Computed values

1. ordered TlSn₀.₅Ge₀.₅Cl₃ in Pm: SevenNet-0 (machine-learned potential) formation energy -1.06 eV/atom
2. TaTi₃Si₃Ge in Pm: PBEsol density of states within about 0.2 eV of the Fermi level 0.595 states/eV per atom
3. FePtSi₄ (iron platinum silicide) in R3̄m: PBE density of states within about 0.2 eV of the Fermi level 0.414 states/eV per atom
4. PtPb in P63/mmc: r2SCAN (remark: doubtful) mean Fermi velocity 8.836 10⁵ m/s
5. TaNb₃TiN₅ (tantalum niobium titanium nitride) in R3m, under 4 GPa: PBEsol lattice constant a 3.053 Å, lattice constant c 37.69 Å, density 9.459 g/cm³, mean distance to the nearest neighbour 2.149 Å, mean distance from the Ti site to its 6 nearest neighbours 2.112 Å
6. 30R-ZnS, input structure: variant 1 in space group R3m: PBEsol lattice constant a 3.789 Å, lattice constant c 92.88 Å, density 4.204 g/cm³, mean distance to the nearest neighbour 2.320 Å, shortest distance from Zn to another atom 2.319 Å; vs observed: ZnS (phase not stated): density 4100 kg/m³ (Ag-activated scintillator)
7. Na₂Te (sodium telluride) in P6₃/mmc: GW (G0W0 from PBE) theoretical smallest direct gap 2.009 eV
8. ordered Ge₀.₅Si₀.₅O₂ in P6₃: rigid-ion Morse (force field) (remark: doubtful) volume 18.9 Å³/atom
9. TaNb₂CN₂ in P6̄m2: PET-OMAD-S (machine-learned potential) shear modulus (Hill average) 173.2 GPa, Young's modulus (Hill average) 433.4 GPa, elastic constant C11 501.0 GPa, elastic constant C12 163.1 GPa, elastic constant C13 158.5 GPa, elastic constant C33 669.5 GPa
10. ZrSiC2 in P3m1: r2SCAN mean electron effective mass 0.53 m_e
11. ordered Sn₀.₅Ge₀.₅ in R3̄m: r2SCAN+rVV10 density of states within about 0.2 eV of the Fermi level 0.163 states/eV per atom, mean Fermi velocity 5.158 10⁵ m/s
12. GaInAlN3 in P3m1: AM05 mean electron effective mass 0.28 m_e
13. Mg2Cd3Co3O8 in Pm: PBEsol (remark: not the ground state) density 5.516 g/cm³, mean distance to the nearest neighbour 1.985 Å, lattice constant a 5.750 Å, lattice constant b 3.328 Å, lattice constant c 11.06 Å, β of the conventional cell 100.8 °
14. Sb₂S₃ in C2/m, -3% equibiaxial strain in (001): PBE0@PBE theoretical smallest direct gap 1.916 eV; vs observed: unstrained Sb2S3 (Pnma): smallest direct gap 1.72 eV (single crystal, optical absorption)
15. ordered Ge₁.₅Si₁.₅N₄ in Pm: PBE (remark: doubtful: it includes the strain energy of another functional's geometry) formation energy -0.56 eV/atom
16. Co in Fm-3m, spins alternating (001) planes: PBEsol density of states within about 0.4 eV of the Fermi level 2.166 states/eV per atom, largest spin moment on one atom 0.000 μB, energy relative to the ferromagnetic start 129.5 meV per Co atom; vs observed: Co (cubic close-packed (fcc), nanocrystalline, Fm-3m): ordered moment 1.8 μB (film, 21.6 nm, for Co, 300 K, SQUID magnetometry)